Calculated properties

Task: estimate the GGA-PBEsol result for ordered Ge0.5Si0.5O2 (space group #65) (in-plane biaxial strain of -1%, (001)-oriented, i.e. {001} in the tetragonal setting).
Answer: theoretical largest E_g near the Fermi energy 3.183 eV and theoretical gap between the highest occupied and lowest unoccupied levels 3.183 eV

Q: What does HSE give for Zr3SiO8 (space group #65)?
A: The theoretical largest E_g near the Fermi energy is 4.094 eV and the theoretical gap between the highest occupied and lowest unoccupied levels is 4.094 eV.

Task: estimate the HSE result for the point defect Vac_{Al}⁰ (site 2 of 2) in ordered In0.5Al0.5As (space group #46) (32 atoms per supercell).
Answer: theoretical largest E_g near the Fermi energy 0.768 eV and theoretical gap between the highest occupied and lowest unoccupied levels 0.000 eV

Q: What does HSE give for ordered In0.4Al0.6Sb (space group #8)?
A: The theoretical largest E_g near the Fermi energy is 1.035 eV and the theoretical gap between the highest occupied and lowest unoccupied levels is 1.035 eV.

When AlGaO3 (alloy, R-3c) is measured, the band gap is 6.45 eV (film, XPS energy-loss onset).
Q: What does HSE06@PBE give for the point defect Vac_{O}⁰ (site 1 of 2) in AlGaO3 (space group #155) (40 atoms per supercell)?
A: The theoretical largest E_g near the Fermi energy is 4.429 eV and the theoretical gap between the highest occupied and lowest unoccupied levels is 4.429 eV.

Q: What does HSE give for the point defect As_{In}⁰ (site 2 of 2) in AlIn2As3 (space group #156) (24 atoms per supercell)?
A: The theoretical largest E_g near the Fermi energy is 0.299 eV and the theoretical gap between the highest occupied and lowest unoccupied levels is 0.299 eV.

Q: What does r²SCAN give for the point defect Vac_{K}⁰ in parascandolaite (potassium magnesium trifluoride) (40 atoms per supercell)?
A: The theoretical largest E_g near the Fermi energy is 8.278 eV and the theoretical gap between the highest occupied and lowest unoccupied levels is 0.000 eV.

As measured, undoped BP (F-43m) has a band gap of 2.0 eV (300 K).
Q: What does HSE03 give for the point defect Vac_{B}⁰ in zinc-blende boron monophosphide (space group #216) (54 atoms per supercell) (remark: doubtful: the moment doesn't fit the electron count, so bands are partly filled on this k-mesh)?
A: The theoretical largest E_g near the Fermi energy is 0.625 eV, the theoretical gap between the highest occupied and lowest unoccupied levels is 0.000 eV, the total spin moment per cell is 1.25 μ_B and the maximum local spin moment is 0.123 μ_B.

In experiments on undoped NbS2Cl2 (C2/m), the band gap is 1.89 eV (single crystal, 298 K, indirect, optical absorption).
Task: estimate the HSE06@PBE result for the point defect Vac_{Cl}⁰ in NbS2Cl2 (space group #12) (30 atoms per supercell) (remark: doubtful).
Answer: theoretical largest E_g near the Fermi energy 1.228 eV

Q: What does r²SCAN give for a neutral V vacancy (5-fold site) in HfTiV2O8 (space group Cm) (36-atom cell)?
A: The theoretical largest E_g near the Fermi energy is 1.340 eV and the theoretical gap between the highest occupied and lowest unoccupied levels is 0.561 eV.

In experiments on Mo2S3Se (alloy, P63/mmc), the optical gap is 1.79 eV (1 layer, photoluminescence).
Q: What does GFN1-xTB (tight binding) give for P substituting for S (site 1 of 3) in Mo2S3Se (space group P3m1) (1 in 12) (remark: doubtful: it relaxed to a cell whose proportions differ from the given one's by over 8%)?
A: The theoretical largest E_g near the Fermi energy is 0.821 eV and the theoretical gap between the highest occupied and lowest unoccupied levels is 0.000 eV.

Task: estimate the PBEsol0 result for a 2D sheet of W4S3O5.
Answer: theoretical largest E_g near the Fermi energy 2.721 eV and theoretical gap between the highest occupied and lowest unoccupied levels 2.721 eV

When undoped LiTaO3 (R3c) is measured, the band gap is 4.7 eV.
Task: estimate the mBJ result for the point defect Zr_{Ta} in LiNbO3-type lithium metatantalate (1 in every 8 substituted).
Answer: theoretical largest E_g near the Fermi energy 4.741 eV and theoretical gap between the highest occupied and lowest unoccupied levels 0.000 eV

Q: What does HSE give for CsKAgScCl6 (space group F-43m)?
A: The theoretical largest E_g near the Fermi energy is 5.093 eV and the theoretical gap between the highest occupied and lowest unoccupied levels is 5.093 eV.

In experiments on WSi2 (hexagonal, P6222), the band gap is 0.4 eV (film, resistivity vs temperature).
Q: What does HSE give for Mo substituting for W in hexagonal WSi2 (space group P6222) (1 in 9)?
A: The theoretical largest E_g near the Fermi energy is 0.458 eV and the theoretical gap between the highest occupied and lowest unoccupied levels is 0.458 eV.

Q: What does HSE06@PBE give for the point defect Vac_{S}⁰ in Ga2S2Te (space group #109) (30 atoms per supercell)?
A: The theoretical largest E_g near the Fermi energy is 2.308 eV and the theoretical gap between the highest occupied and lowest unoccupied levels is 2.308 eV.

Q: What does r²SCAN give for the point defect Vac_{N}⁰ (site 3 of 4) in Sc5YN6 (space group #10) (24 atoms per supercell)?
A: The theoretical largest E_g near the Fermi energy is 0.639 eV and the theoretical gap between the highest occupied and lowest unoccupied levels is 0.000 eV.

Task: estimate the r²SCAN+D4 result for the point defect As_{Ga}⁰ (site 2 of 4) in Ga4In3P5As2 (space group #8) (28 atoms per supercell).
Answer: theoretical largest E_g near the Fermi energy 0.401 eV and theoretical gap between the highest occupied and lowest unoccupied levels 0.401 eV

Q: What does GGA-PBE give for the point defect Sc_{Ti} in Li4TiO4 (lithium orthotitanate) (space group #63) (1 in every 4 substituted)?
A: The theoretical largest E_g near the Fermi energy is 4.372 eV and the theoretical gap between the highest occupied and lowest unoccupied levels is 0.000 eV.

Task: estimate the r²SCAN result for a sheet of InGa2Al3Te6.
Answer: theoretical largest E_g near the Fermi energy 2.055 eV and theoretical gap between the highest occupied and lowest unoccupied levels 2.055 eV

Task: estimate the GGA-PBEsol result for the point defect In_{Sc}⁰ (site 2 of 2) in ordered Sc0.8In0.2N (space group #166) (30 atoms per supercell).
Answer: theoretical largest E_g near the Fermi energy 0.771 eV and theoretical gap between the highest occupied and lowest unoccupied levels 0.771 eV

As measured, Al2GaN3 (alloy, P63mc) has a band gap of 4.87 eV (film, optical transmittance and reflectance).
Q: What does PBE0 give for Al2GaN3 (space group #8)?
A: The theoretical largest E_g near the Fermi energy is 5.220 eV and the theoretical gap between the highest occupied and lowest unoccupied levels is 5.220 eV.

In experiments on WSSe (P3m1), the optical gap is 1.9 eV (film, 1 layer, 0 K, photoluminescence).
Task: estimate the LDA result for WSSe (space group #164) ((0001) biaxial strain ε_∥ = +1.5%, ordered-cell indexing).
Answer: theoretical largest E_g near the Fermi energy 0.630 eV and theoretical gap between the highest occupied and lowest unoccupied levels 0.630 eV

When undoped SrCu2O2 (I41/amd) is measured, the band gap is 3.3 eV (298 K).
Q: What does PBEsol+D3(BJ) give for N substituting for O in SrCu2O2 (space group I41/amd) (25% N) (remark: doubtful: the moment doesn't fit the electron count, so bands are partly filled on this k-mesh)?
A: The theoretical largest E_g near the Fermi energy is 1.359 eV and the theoretical gap between the highest occupied and lowest unoccupied levels is 0.000 eV.